Computed values

Within r2SCAN+rVV10, the LiTiPtAl (110) surface (F4̄3m) is found to have a work function of 3.58 eV.
The (10-10) surface of W2C (P-31m) was studied in r2SCAN, where its work function equals 4.23 eV. As measured, W2C (phase not stated) has a work function of 4.58 eV (thermionic emission).
Within PBE, the (001) surface of Ba2TaMo3P4 (P42/mcm) is found to have a work function of 1.57 eV.
The (211) surface of CsCl-type RhIn (Pm-3m) was studied in r2SCAN+rVV10, where its work function equals 4.45 eV.
the Yb₂MgSi₂ (201) surface (P4/mbm) was studied in r2SCAN+rVV10, where its work function equals 3.68 eV.
the Sr₂Pt₂Al (001) surface (Immm) was studied in PBE, where its work function equals 2.08 eV.
the TiSb₂ (211) surface (I4/mcm) was studied in PBE, where its work function equals 4.28 eV.
Within r2SCAN+rVV10, the La₂Sb (112) surface (I4/mmm) is found to have a work function of 3.08 eV.
The (112) surface of ZrVP (Pnma) was studied in r2SCAN, where its work function equals 3.85 eV.
Within r2SCAN+rVV10, the (0001) surface of LiLa2Th2Te5 (R-3m) is found to have a work function of 3.44 eV.
Within r2SCAN, the BaIrP (001) surface (P4/nmm) is found to have a work function of 2.68 eV.
The (101) surface of Ca2Ir (I4/mcm) was studied in PBE, where its work function equals 2.97 eV.
The (103) surface of BaPt2As2 (P4/nmm) was studied in r2SCAN, where its work function equals 3.72 eV.
the rock-salt InSe (100) surface was studied in PBE, where its work function equals 4.28 eV. Experiment gives InSe (R3m) a work function of 4.5 eV ((001) face, XPS secondary-electron cutoff).
the BaLuPt (001) surface (P4/nmm) was studied in r2SCAN+rVV10, where its work function equals 2.21 eV.
the Pt₃Cu₂Ga (001) surface (C2/m) was studied in r2SCAN, where its work function equals 5.32 eV.
Within PBE, the CsIrGe (001) surface (P4/nmm) is found to have a work function of 1.60 eV.
Within r2SCAN+rVV10, the CaTh₄Co₄ (001) surface (Pmmn) (ISPIN = 1) is found to have a work function of 2.79 eV.
Within r2SCAN+rVV10, the Pt₂B (101̄0) surface (P6₃/mmc) is found to have a work function of 5.49 eV.
Within r2SCAN, the rock-salt PaAs (100) surface is found to have a work function of 3.18 eV.
The (001) surface of Ti5CuSb2 (I4/mcm) was studied in r2SCAN, where its work function equals 3.58 eV.
the VZn₃ (111) surface (Pm3̄m) was studied in PBE, where its work function equals 4.29 eV.
Within r2SCAN, the NaIr₂As₂ (001) surface (I4/mmm) is found to have a work function of 1.97 eV.
Within r2SCAN, the Zr₃Be₄ (010) surface (Immm) is found to have a work function of 3.18 eV.